Within r²SCAN, a neutral V_C center (site 2 of 2) in Zr5C4N (space group C2/m) (periodic cell with 30 atoms) is found to have a density of states N(E) averaged over approximately EF ± 0.4 eV of 0.212 states/eV per atom. Within PET-OMat-S (machine-learned potential), CaMg5Cu2 (space group Immm) is found to have an E_form of -0.07 eV atom⁻¹. Ca5Ag2Cd (space group Fmmm) was studied in r²SCAN, where its density of states N(E) averaged over approximately EF ± 0.4 eV equals 0.662 states/eV per atom. Li3Al2GaS6 (space group Cm) was studied in r²SCAN, where its B0 equals 64 GPa. CeSbTe (001) (space group P4/nmm) (9.0 Å thin film) was studied in GGA-PBEsol, where its average nearest-neighbour interatomic distance equals 3.146 Å, its z_max − z_min of the slab's atomic positions equals 6.775 Å and its separation of the closest pair of atoms equals 3.053 Å. Within r²SCAN, Nb substituting for Zr in Sc3Zr (space group P-6m2) (1 in 9) is found to have an a-axis length of 3.293 Å, a c of 10.33 Å, a mean distance between the dopant and its 12 nearest neighbours of 3.182 Å and a relative change in volume per atom of -0.883 %. Within AM05, SnB2TiO6 (space group R-3) is found to have a calculated largest gap near EF of 1.994 eV and a calculated gap between the highest occupied and lowest unoccupied levels of 1.994 eV. Sc6Sn2O (111) (space group Fm-3m) (20.5 Å thin film) was studied in GGA-PBEsol, where its E_surf equals 1.28 J m-2. A nanosheet of ScAgP2Se6 (space group P-31c) (2L) was studied in r2SCAN+D3(BJ)-ATM, where its conduction band minimum below the vacuum level equals 4.04 eV. Mg4Cd4S4TeSe3 (space group I4/mmm) was studied in HSE, where its E_form equals -0.95 eV atom⁻¹. SrPt2As2 (010) (space group P2_1/c) (6.7 Å thin film) was studied in HSE, where its density of states N(E) averaged over approximately EF ± 0.4 eV equals 0.410 states/eV per atom. Within r²SCAN, RhBi2 (010) (space group P2_1/c) (13.6 Å thin film) is found to have a work function φ of 4.29 eV. cubic BaFeO3 (space group Pm-3m) was studied in GGA-PBEsol, where its volume per atom equals 11.7 Å³/atom. When BaFeO3 (R3m) is measured, the volume is 13.08 Å³/atom (293 K, diffraction). Within HSE06+D3, KN2O2SF5 (space group P2_1/m) is found to have an a-axis length of 5.187 Å, a length of lattice vector b of 5.467 Å and a c of 10.55 Å. Within SevenNet-l3i5 (machine-learned potential), FeAuZn (space group P4/nmm) (remark: doubtful: it relaxed to a cell whose proportions differ from the given one's by over 8%; without LO-TO splitting) is found to have a highest Γ-point phonon frequency of 240 cm⁻¹. Si substituting for Sb in Ca3InNSb2 (space group Immm) (1 in 10) was studied in GGA-PBEsol, where its energy of substitution equals 1.82 eV.